DFT results

CoSbTe (Pmn21); OFR2; reflectance (589 nm) 54.03 %; refractive index at a wavelength of 589 nm 4.799; extinction coefficient at 589 nm 2.851; refractive index at a wavelength of 193 nm 1.302; extinction coefficient at 193 nm 2.088
Ni2PtCo3 (I41/amd), biaxial ε_∥ = +1.2%, (001) plane; r2SCAN; total magnetic moment per atom 1.25 Bohr magnetons per atom
U3O8 (Cmmm); HISS; total magnetic moment per atom 0.18 Bohr magnetons per atom
MgCdHg4S6 (Cm), +1.6% uniaxial strain along [100]; r2SCAN; directionally averaged hole effective mass (harmonic mean) 0.285 m0; strain energy per atom 0.903 meV per atom; axial stress under uniaxial loading (tensile positive) 0.757 GPa
HfZr4Se5Te5 (P3m1), -1.5% uniaxial strain along [1-100]; r2SCAN+rVV10; lattice parameter a 3.846 angstrom; lattice parameter c 32.62 angstrom; mass per unit volume 6.208 g/cm^3; average nearest-neighbor distance ⟨d_NN⟩ 2.762 angstrom; shortest Te–neighbor distance in the first coordination shell 2.854 angstrom; maximum first-shell bond length around tellurium 2.918 angstrom
Nb3TiSi2Sn2 (P-3m1), P-3m1 order with 20% unlike pairs; AM05 (remark: doubtful: it includes the strain energy of another functional's geometry); formation energy from the elements -0.30 eV/atom
CoFeCaC2 (I-4m2); PBEsol; calculated E_gap 0.00 eV
Mg2Sc3GaO8 (R-3m); SevenNet-0 (machine-learned potential); elastic tensor component C44 58.81 GPa; Poisson's ratio (Voigt–Reuss–Hill average) 0.302; polycrystalline longitudinal elastic wave velocity v_l 7.781 km/s; shear sound speed (polycrystalline) 4.140 km/s; θ_D^el 603.0 K
ordered Au4AgIn0.5Ga0.5 (C2/m), atomic ordering with Immm symmetry; HSE06; D(E) averaged from about 0.4 eV below to about 0.4 eV above E_F 0.247 states/eV per atom
CaMn2O3 (Cmmm); PBEsol; D(E) averaged from about 0.2 eV below to about 0.2 eV above E_F 0.320 states/eV per atom; spin polarization ratio near the Fermi energy -46.82 %; polycrystalline shear modulus in the Voigt-Reuss-Hill approximation 69.22 GPa; VRH Young's modulus 172.4 GPa; maximum local spin moment 2.830 μ_B; Poisson's ratio (Voigt–Reuss–Hill average) 0.246
ordered Sr0.5Ca0.5TiO3 (I-42m); PBEsol (remark: doubtful: two programs disagree under PBEsol); formation energy from the elements -3.27 eV/atom
MgGeO3 (P21/m); MACE-MPA-0+D3(BJ) (machine-learned potential) (remark: without LO-TO splitting); highest optical phonon frequency at Γ 813 cm⁻¹ [expt.: MgGeO3 (R-3): highest zone-centre phonon 722 cm⁻¹ (powder, Raman and infrared spectroscopy)]
Ir6GaAl5 (Cmmm); PBEsol; θ_D^el 377.6 K
Mo3CrC2N2 (P-6m2); MACE-MPA-0 (machine-learned potential); formation energy from the elements -0.18 eV/atom
Ba3Au2Hg2Sb4 (P-3m1); PBEsol; volume per atom 30.6 Å³ per atom
cubic GeTe (Fm-3m), at 4 GPa; optB86b-vdW; volume per atom 25.2 Å³ per atom [expt.: GeTe (Fm-3m) at ambient pressure: volume 26.81 Å³/atom (diffraction)]
In4Au2LuY (Amm2); r2SCAN; volume per atom 22.6 Å³ per atom
Fe3CoPdNi (P4mm); PBEsol; D(E) averaged from about 0.2 eV below to about 0.2 eV above E_F 1.085 states/eV per atom; spin polarization ratio near the Fermi energy -70.87 %; maximum local spin moment 2.844 μ_B
InCr3 (Pm-3n); LAK; volume per atom 14.0 Å³ per atom
Y5LaSb6 (C2/m); r2SCAN; lattice parameter a 7.681 angstrom; length of lattice vector b 13.31 angstrom; lattice parameter c 7.683 angstrom; mass per unit volume 5.895 g/cm^3; average nearest-neighbor distance ⟨d_NN⟩ 3.103 angstrom; conventional-cell β 109.5 degrees
Ta6NbZr3Si8 (P1); r2SCAN; D(E) averaged from about 0.4 eV below to about 0.4 eV above E_F 0.393 states/eV per atom
Rb2SrCdSb2 (P-4m2); vdW-DF3-opt2; volume per atom 38.0 Å³ per atom
Y3Mg2 (P4/mmm), under an applied pressure of 3 GPa; optPBE-vdW; D(E) averaged from about 0.2 eV below to about 0.2 eV above E_F 1.263 states/eV per atom
Mg3Au4 (Immm), constrained to the Au4Ag3 lattice; HSEsol; calculated E_gap 0.00 eV
MgPbS2 (P3m1), under an applied pressure of 2 GPa; r2SCAN; volume per atom 26.9 Å³ per atom
In4Al2P5As (P3m1), +0.8% biaxial strain in the (0001) plane; PBEsol; calculated lowest direct band-gap energy E_dir 0.712 eV
Pd6Se (R-3m), uniaxial [1-100] strain of +1%; GFN1-xTB (tight binding); strain energy per atom 0.156 meV per atom; axial stress under uniaxial loading (tensile positive) 0.181 GPa
CoRuW2 (P4/mmm); r2SCAN; D(E) averaged from about 0.2 eV below to about 0.2 eV above E_F 0.754 states/eV per atom; average Fermi velocity 5.267 10⁵ m/s; polycrystalline shear modulus in the Voigt-Reuss-Hill approximation 132.2 GPa; VRH Young's modulus 347.6 GPa; elastic tensor component C11 410.1 GPa; elastic tensor component C12 306.9 GPa
PdSrSe (I41md); PBEsol; formation energy from the elements -1.21 eV/atom
Y2FeO4 (I4/mmm); r2SCAN; lattice parameter a 3.732 angstrom; lattice parameter c 12.15 angstrom; mass per unit volume 5.841 g/cm^3; average nearest-neighbor distance ⟨d_NN⟩ 2.026 angstrom; shortest O–neighbor distance in the first coordination shell 1.866 angstrom; maximum first-shell bond length around oxygen 2.241 angstrom
Y2ZnCu2S5 (Cm); r2SCAN (remark: doubtful: it includes the strain energy of another functional's geometry); formation energy from the elements -1.29 eV/atom
ZnFe2RuC (P4/mmm), uniaxial strain ∥ [001]: +3.6%, transverse dimensions constant; r2SCAN; calculated E_gap 0.00 eV